DFT results

Within DFT-LDA, trigonal KCdCrBr6 [P312] (remark: doubtful) is found to have a directional harmonic mean hole mass ⟨1/mh*⟩⁻¹ of 3.541 m_0.
Within mTASK, orthorhombic Mg4SSe3 [Amm2] (biaxial ε∥ = +3.6%, (001) plane) is found to have a directional harmonic mean hole mass ⟨1/mh*⟩⁻¹ of 0.788 m_0.
VS2H [R3m] was studied in optB88-vdW, where its directional harmonic mean hole mass ⟨1/mh*⟩⁻¹ equals 2.678 m_0.
Within DFT-LDA, tetragonal CSe2 [P42/mnm] (under 3 GPa pressure) (remark: doubtful) is found to have a directional harmonic mean hole mass ⟨1/mh*⟩⁻¹ of 0.487 m_0.
monoclinic SeBr3 [Cm] was studied in GLLB-SC, where its directional harmonic mean hole mass ⟨1/mh*⟩⁻¹ equals 2.907 m_0.
tetragonal Pb2Sn2SSe3 [P4mm] was studied in BEEF-vdW, where its directional harmonic mean hole mass ⟨1/mh*⟩⁻¹ equals 0.421 m_0.
Within DFT-LDA, tetragonal Cu2BiScSe4 [I-42m] is found to have a directional harmonic mean hole mass ⟨1/mh*⟩⁻¹ of 0.613 m_0.
coesite (SiO2) [C2/c] (-1% biaxial strain in the (100) plane) was studied in r2SCAN meta-GGA, where its directional harmonic mean hole mass ⟨1/mh*⟩⁻¹ equals 3.232 m_0, its median optical transition energy E_med equals 14.38 eV, its strain energy Es equals 1.942 meV/atom and its average of the two in-plane principal stresses (tension taken as positive) equals -2.298 GPa.
cubic Cs2NaSbBr6 [Fm-3m] was studied in DFT (PBEsol), where its directional harmonic mean hole mass ⟨1/mh*⟩⁻¹ equals 1.604 m_0, its Hill shear modulus equals 8.62 GPa, its aggregate Young's modulus Y (VRH) equals 22.18 GPa, its C11 equals 36.82 GPa and its C12 equals 7.58 GPa.
KRb3Li4Te4 [I4mm] (-0.5% biaxial strain in the (001) plane) was studied in N12 (remark: doubtful), where its directional harmonic mean hole mass ⟨1/mh*⟩⁻¹ equals 0.810 m_0.
Within MN15-L, SrTlO6I [P312] (remark: doubtful) is found to have a directional harmonic mean hole mass ⟨1/mh*⟩⁻¹ of 6.464 m_0.
Within r²SCAN+D3(BJ), triclinic Sr2Se3 [P-1] (remark: doubtful) is found to have a directional harmonic mean hole mass ⟨1/mh*⟩⁻¹ of 0.874 m_0.
eriochalcite (H4CuO2Cl2) (under 2.5 GPa pressure) was studied in rev-vdW-DF2, where its directional harmonic mean hole mass ⟨1/mh*⟩⁻¹ equals 1.223 m_0 and its largest local magnetic moment (spin contribution) equals 0.587 Bohr magnetons.
Within N12, monoclinic Ba2SrCaTe4 [P2/m] is found to have a directional harmonic mean hole mass ⟨1/mh*⟩⁻¹ of 0.366 m_0, a Hill shear modulus of 18.71 GPa, an aggregate Young's modulus Y (VRH) of 47.01 GPa, a νH of 0.257 and a polycrystalline longitudinal sound velocity of 3.391 km/s.
Al3B2P3As2 [R3m] was studied in mTASK, where its directional harmonic mean hole mass ⟨1/mh*⟩⁻¹ equals 0.360 m_0.
Within MS0, orthorhombic GeSiO4 [Fdd2] (ε = +3% along [001], all other strain components zero) is found to have a directional harmonic mean hole mass ⟨1/mh*⟩⁻¹ of 2.417 m_0.
Within rVV10, monoclinic C21H12OTe2 [P2/c] is found to have a directional harmonic mean hole mass ⟨1/mh*⟩⁻¹ of 1.048 m_0.
zinc-blende SiGe [F-43m] (ε = +2% along [001], all other strain components zero) was studied in GFN1-xTB (tight binding), where its directional harmonic mean hole mass ⟨1/mh*⟩⁻¹ equals 0.199 m_0, its strain energy Es equals 3.257 meV/atom and its σ_uniaxial (tensile > 0) equals 2.211 GPa.
Within r2SCAN meta-GGA, rhombohedral AgNbO3 [R-3] is found to have a directional harmonic mean hole mass ⟨1/mh*⟩⁻¹ of 2.282 m_0.
Within GLLB-SC, α-quartz GeO2 [P3121] (uniaxial strain ε = +1.5% along [1-100]) (remark: doubtful) is found to have a directional harmonic mean hole mass ⟨1/mh*⟩⁻¹ of 4.864 m_0.
Within DFT-LDA, Ca2YSbO6 [Fm-3m] is found to have a directional harmonic mean hole mass ⟨1/mh*⟩⁻¹ of 1.321 m_0.
Within r2SCAN meta-GGA, monoclinic In3Ga4AlP8 [Pm] ([100], [010] shear strain component = +2.25%) is found to have a directional harmonic mean hole mass ⟨1/mh*⟩⁻¹ of 0.242 m_0, a strain energy Es of 1.120 meV/atom and a shear component of the stress tensor of 0.709 GPa.
Within r²SCAN+D3(BJ), TeSO4 [C2/c] is found to have a directional harmonic mean hole mass ⟨1/mh*⟩⁻¹ of 2.401 m_0.
triclinic C18H10Cl2O2S2 [P-1] (uniaxial strain ε = -1.2% along [100]) was studied in LAK (remark: doubtful), where its directional harmonic mean hole mass ⟨1/mh*⟩⁻¹ equals 7.755 m_0.
Within r2SCAN meta-GGA, tetragonal Al2Te3 [I41md] is found to have a directional harmonic mean hole mass ⟨1/mh*⟩⁻¹ of 0.454 m_0.
Within DFT (PBEsol), orthorhombic AgC2N3 [Pnma] (remark: doubtful) is found to have a directional harmonic mean hole mass ⟨1/mh*⟩⁻¹ of 1.204 m_0.
Within r2SCAN meta-GGA, PbZn3SSe3 [Pmm2] (+1.5% uniaxial strain along [010], other dimensions held) (remark: doubtful) is found to have a directional harmonic mean hole mass ⟨1/mh*⟩⁻¹ of 0.747 m_0.
Within rVV10, monoclinic C6H8Br2N2Ni [P2/c] (cell parameters taken from C6H8Cl2N2Ni) (remark: doubtful) is found to have a directional harmonic mean hole mass ⟨1/mh*⟩⁻¹ of 2.348 m_0.
Within r2SCAN meta-GGA, 2H-WSe2 ([1-100], [11-20] shear strain component = +3.38%) is found to have a directional harmonic mean hole mass ⟨1/mh*⟩⁻¹ of 0.841 m_0 and a median optical transition energy E_med of 4.307 eV. When WSe2 (2H (Bernal-stacked) bilayer, P63/mmc) is measured, the hole mass is 0.38 m_e (few layers, 2 layers, scanning SET compressibility).
Within r²SCAN+D3(BJ), monoclinic C8H6S2 [P21/c] (remark: doubtful) is found to have a directional harmonic mean hole mass ⟨1/mh*⟩⁻¹ of 4.064 m_0.
A two-dimensional structure of WMoS3Te (ε_biax = +1.6% in plane) was studied in r2SCAN meta-GGA, where its directional harmonic mean hole mass ⟨1/mh*⟩⁻¹ equals 2.002 m_0, its strain energy Es equals 7.250 meV/atom and its mean in-plane stress (σxx + σyy)/2 (negative in compression) equals 2.394 N/m.
AgMgPS2O2 [C2] was studied in LAK, where its directional harmonic mean hole mass ⟨1/mh*⟩⁻¹ equals 1.109 m_0.